First-principles data

HSE06 predicts that Cu₂SnBr₆ (R3̄) has a computed minimum direct energy gap of 1.39 eV.
HSE06 gives CuAlTeS (I2₁2₁2₁) a computed minimum direct energy gap of 1.85 eV, a computed energy gap including spin-orbit interaction of 1.73 eV, a density of 4.53 g/cm^3 and an energy above the convex hull of competing phases of 66 meV/atom.
HSE06 gives Be₂Si₂AsP₃ (C2) a computed minimum direct energy gap of 1.76 eV, a computed energy gap including spin-orbit interaction of 1.61 eV, a density of 2.94 g/cm^3 and an energy above the convex hull of competing phases of 5 meV/atom.
HSE06 gives M'-YTaO₄ (P2/c) a computed minimum direct energy gap of 6.15 eV, a density of 7.53 g/cm^3 and an energy above the convex hull of competing phases of -61 meV/atom. When YTaO4 (C2/c) is measured, the band gap is 5.0 eV (transmittance). When YTaO4 (M' monoclinic, P2/c) is measured, the density is 7.55 g/cm³ (lightly doped phosphor).
HSE06 predicts that SrBPO₅ (P3₁21) has a computed minimum direct energy gap of 7.46 eV and a computed energy gap including spin-orbit interaction of 7.46 eV.
HSE06 gives Ca6ThO8 (Fm-3m) a computed minimum direct energy gap of 5.28 eV, a computed energy gap including spin-orbit interaction of 4.80 eV, a density of 4.28 g/cm^3 and an energy above the convex hull of competing phases of 146 meV/atom.
HSE06 gives zinc-blende CdTe (F4̄3m) a computed minimum direct energy gap of 1.57 eV. Experiment gives CdTe (F-43m) a band gap of 1.44 eV (β, 300 K).
HSE06 gives Cu₂CdSnTe₃S (Cm) a computed minimum direct energy gap of 0.69 eV and a computed energy gap including spin-orbit interaction of 0.56 eV.
HSE06 gives Y7ScO12 (C2/c) a computed minimum direct energy gap of 5.57 eV.
HSE06 gives CdZn₄Se₄S (Imm2) a computed minimum direct energy gap of 2.24 eV, a computed energy gap including spin-orbit interaction of 2.12 eV, a density of 5.08 g/cm^3 and an energy above the convex hull of competing phases of 13 meV/atom.
HSE06 predicts that SrSe3 (P-421m) has a computed minimum direct energy gap of 2.05 eV and a computed energy gap including spin-orbit interaction of 1.95 eV.
HSE06 gives Mg₃MoN₄ (Pmn2₁) a computed minimum direct energy gap of 4.34 eV and a computed energy gap including spin-orbit interaction of 4.25 eV.
r2SCAN predicts that CsDy(C2O4)(SO4)·H2O (P21/c) (remark: 4f levels left out) has a computed minimum direct energy gap of 3.96 eV.
HSE06 gives defect chalcopyrite CdAl2S4 (I-4) a computed minimum direct energy gap of 4.00 eV and a computed energy gap including spin-orbit interaction of 3.94 eV. In experiments on CdAl2S4 (I-4), the band gap is 3.94 eV (single crystal, 85 K, transmittance and reflectance) and the band gap is 3.82 eV (single crystal, 295 K, transmittance and reflectance).
HSE06+D3 gives Ga(NO₂)(NO₃)₄ (I4̄) a computed minimum direct energy gap of 3.86 eV, a computed energy gap including spin-orbit interaction of 3.82 eV, a density of 2.30 g/cm^3 and an energy above the convex hull of competing phases of -23 meV/atom.
r2SCAN+rVV10 gives stannite-type Cu₂ZnSiS₄ a computed minimum direct energy gap of 1.68 eV. In experiments on Cu2ZnSiS4 (wurtz-stannite, Pmn21), the smallest direct gap is 3.32 eV (300 K).